Computed values

dhcp lanthanum, (20-21) surface | r2SCAN+rVV10 | WF 3.14 eV [measured: La (P63/mmc): work function 3.3 eV (value at 0 K)]
C3Ta5Ti [C2/m], (010) surface | r2SCAN meta-GGA | WF 3.84 eV
ReB2-type MnB2 [P63/mmc], (20-21) surface | r2SCAN meta-GGA | WF 4.40 eV [measured: MnB2 (P6/mmm): work function 4.14 eV (thermionic emission)]
AlPt6Ta [P4/mmm], (112) surface | r2SCAN meta-GGA | WF 5.39 eV
CdI2-type titanium ditelluride, (0001) surface | rev-vdW-DF2 | WF 5.08 eV [measured: TiTe2 (1T-CdI2 type, P-3m1): work function 5.5 eV ((001) face, very-low-energy electron diffraction)]
GeSrZn [P63/mmc], (10-12) surface | r2SCAN meta-GGA | WF 3.46 eV
AlTi2Zn [P4/mmm], (110) surface | r2SCAN meta-GGA | WF 3.96 eV
LaPd2O4 [I41/a], (100) surface | r2SCAN meta-GGA | WF 5.68 eV